[r2SCAN shifted to the HSE06 gap] hafnium titanium oxide (Hf2TiO6) (P42/mnm, tetragonal): refractive index at long wavelengths = 2.14, electronic permittivity = 4.60, refractive index at 589 nm = 2.20, birefringence at long wavelengths = 0.112, birefringence at 589 nm = 0.116, Abbe number = 28
[r2SCAN] LaPd2SiP (I4mm, tetragonal): shear modulus = 60.5 GPa, Young's modulus = 157 GPa, Poisson ratio = 0.30, density = 7.61 g/cm³, hydrostatic bulk modulus = 129 GPa, universal anisotropy index = 0.12
[r2SCAN] scandium copper germanide (ScCuGe) (P-62m, hexagonal): field gradient Vzz (Sc) = 1.73 ×10²¹ V/m², field gradient's asymmetry (Sc) = 0.78, quadrupole coupling size (Sc) = 9.19 MHz, highest NQR line (Sc) = 1.84 MHz, field gradient Vzz (Cu) = -0.46 ×10²¹ V/m², field gradient's asymmetry (Cu) = 0.24
[r2SCAN] Y3BS6 (Cmc21): theoretical band gap = 2.27 eV
[r2SCAN+U] AgMnO3 (Im-3): magnetisation = 0.79 T, spin polarisation at Fermi level = 99 %
[r2SCAN] YPd2Zn intermetallic (P63/mmc, hexagonal): interband ε2 (0.5 eV) = 74, interband ε2 (0.75 eV) = 56, interband ε2 (1 eV) = 38, interband ε2 (1.25 eV) = 25, interband ε2 (1.5 eV) = 14, interband ε2 (2 eV) = 8.6
[r2SCAN+U] bilayer manganite Sr2LaMn2O7: permittivity at 633 nm (ε1) = 3.4, permittivity at 633 nm (ε2) = 1.5
[r2SCAN] rubidium manganese zirconium sulfide (RbMnZrS3) (Cmcm, orthorhombic): field gradient Vzz (Rb) = 3.95 ×10²¹ V/m², field gradient's asymmetry (Rb) = 0.34, quadrupole coupling size (Rb) = 12.7 MHz, highest NQR line (Rb) = 6.49 MHz, field gradient Vzz (Mn) = -3.98 ×10²¹ V/m², field gradient's asymmetry (Mn) = 0.12
[r2SCAN] potassium lithium scandium chloride (KLi2ScCl6) (R3, rhombohedral): mean electron mass = 24.00 m_e
[HSE06] Ba3Cu2O4Cl2 (Pmma, orthorhombic): theoretical least direct gap = 3.25 eV
[r2SCAN] Ca2Pt4Zn3Ga intermetallic (P-4m2, tetragonal): mean Bader charge (Ca) = 1.47 e, mean Bader charge (Pt) = -1.14 e, mean Bader charge (Zn) = 0.35 e, mean Bader charge (Ga) = 0.55 e
[r2SCAN] lithium barium aluminum oxide (LiBa2AlO4) (P21/m, monoclinic): quadrupole coupling size (Al) = 2.97 MHz, highest NQR line (Al) = 0.867 MHz
[r2SCAN+U+rVV10] cesium lead iron bromide (Cs2PbFeBr6) (Immm, orthorhombic): net moment = 0.00 μB/atom
[r2SCAN] yttrium nickel indium germanide (Y2Ni4InGe3) (P-4m2, tetragonal): interband ε2 (0.5 eV) = 64, interband ε2 (0.75 eV) = 33, interband ε2 (1 eV) = 20, interband ε2 (1.25 eV) = 15, interband ε2 (1.5 eV) = 12, interband ε2 (2 eV) = 13
[r2SCAN+rVV10] francium iron selenide (FrFeSe2) (C2/c, monoclinic): net moment = 0.00 μB/atom
[r2SCAN+rVV10 shifted to the HSE06 gap] ordered CdSe0.5S0.5 (P-4m2, tetragonal): refractive index at long wavelengths = 2.39, electronic permittivity = 5.73, refractive index at 589 nm = 2.63, birefringence at long wavelengths = 0.001, birefringence at 589 nm = 0.025, onset of direct absorption at 1 per μm = 1.79 eV; vs experiment: CdSe0.5S0.5 (alloy, P63mc): refractive index 2.35 (film, transmission)